ordered AlP0.5As0.25Sb0.25 (space group No. 160) by hybrid DFT (HSE06) → calculated direct gap Eg,dir 1.446 eV
MnCo3 (space group No. 221) by vdW-DF-C09 (remark: doubtful) → E_form 0.05 eV atom⁻¹
PdZn3 (space group No. 187), neutral zinc monovacancy (VZn) (next to 3 Pd and 9 Zn), 36-atom cell by DFT (r2SCAN) → electronic DOS in a window of about ±0.4 eV centered on the Fermi energy 0.349 states/eV per atom
In2GaPAs2 (space group P3m1), Mg substituting for In (next to 3 As and 1 P), 1 in 8 by DFT (LDA) (remark: doubtful: it includes the strain energy of another functional's geometry) → substitutional energy -0.05 eV
SnGeO4 (space group Pmn21) by PBEsol+D3(BJ) (remark: doubtful: it includes the strain energy of another functional's geometry) → E_form -1.64 eV atom⁻¹
platinum digermanide (PtGe2) (space group No. 58), neutral platinum self-interstitial (Pt(i)), 24-atom cell, Pt-rich by DFT (LDA) (remark: doubtful: it includes the strain energy of another functional's geometry) → formation energy 0.63 eV
BaPbTi2O6 (space group No. 107), nitrogen-for-oxygen substitution (NO) (next to 1 Ti), 1 in 18 by SevenNet-0 (machine-learned potential) → substitutional energy 4.35 eV
YIn2N3 (space group No. 71), (010) surface plane, 9.6 Å film by PBE+rVV10L → electron affinity (EA) 3.63 eV
ordered Ta0.5Nb0.5P (space group No. 7) by MACE-MPA-0+D3(BJ) (machine-learned potential) → volume per atom 15.1 Å3/atom
CdNi3O4, atomically thin sheet by DFT-PBEsol → magnetization M 0.39 μ_B/atom
LuSi2TaO8 (space group No. 119) by DFT-PBE → volume per atom 11.0 Å3/atom
RuCoGeSi, film, in (100) orientation,, about 14 Å thick (on the ordered crystal's own axes) by DFT-PBE → electron work function 4.32 eV
ordered Cs2Zn0.5Hg0.5Cl4 (space group No. 6) by PET-OMat-S (machine-learned potential) → isotropic aggregate VS 0.935 km/s, θD from elastic constants 91.91 K
NiTi martensite by DFT-PBEsol → electronic DOS in a window of about ±0.2 eV centered on the Fermi energy 0.761 states/eV per atom, average Fermi velocity 2.071 10⁵ m/s
ordered AlP0.6Sb0.4 (space group No. 8) by PET-MAD-S 1.6 (machine-learned potential) → bulk modulus B 66 GPa
lithium hexafluorohafnate (Li2HfF6) (space group No. 162) by DFT-PBE → unit cell dimension a 5.030 angstrom, c lattice constant 4.668 angstrom [measured: a = 4.975, c = 4.645 Å (293 K, diffraction)]